Task: estimate the r²SCAN result for Cr3FeP4 [P2_1, monoclinic].
Answer: density 5.34 g/cm3, energy above the convex hull of competing phases 54 meV/atom, cohesive energy 4.07 eV per atom and DOS at the Fermi level 0.16 per eV per atom

Task: estimate the HSE result for Be2SiO4 [I-42d].
Answer: computed Eg 8.09 eV
As measured, Be2SiO4 (R-3) has a band gap of 8.5 eV (single crystal, 300 K, estimate from VUV reflection and luminescence excitation spectra).

Task: estimate the r²SCAN result for LaZrSn [I4/mmm, tetragonal].
Answer: computed Eg 0.00 eV

Task: estimate the GGA-PBE result for CuAl2-type Mo2B.
Answer: elastic shear modulus 147 GPa and elastic modulus (E) 378 GPa

Q: What does r²SCAN give for Zn2NI [I-42d, tetragonal]?
A: The computed Eg is 2.12 eV.

Q: What does r2SCAN+rVV10 give for AgTi2VSe6 [P312]?
A: The formation energy is -1.03 eV per atom.

Q: What does r²SCAN give for Li2Cu3Al [Pmmm, orthorhombic]?
A: The density is 5.11 g/cm3, the cohesive energy is 3.14 eV per atom and the DOS at the Fermi level is 0.279 per eV per atom.

Q: What does r²SCAN give for Gd4B3C4 [P2/m]?
A: The volume is 14.4 Å^3/atom.
As measured, Gd4B3C4 (P-1) has a volume of 14.27 Å³/atom (293 K, diffraction).

Task: estimate the r²SCAN result for MnFeBeB [Pmc2_1, orthorhombic].
Answer: net magnetization 1.03 μ_B/atom

Task: estimate the r2SCAN+rVV10 result for RbRa2SbBr2 [P-3m1, trigonal].
Answer: net magnetization 0.00 μ_B/atom

Task: estimate the r²SCAN result for U4Ir7Si6 [Im-3m, cubic].
Answer: formation energy -0.86 eV per atom

Q: What does r²SCAN give for C15 ZrCo2?
A: The density is 8.29 g/cm3, the energy above the convex hull of competing phases is 34 meV/atom, the cohesive energy is 5.26 eV per atom and the DOS at the Fermi level is 0.63 per eV per atom.
In experiments on it, the density is 8.46 g/cm³.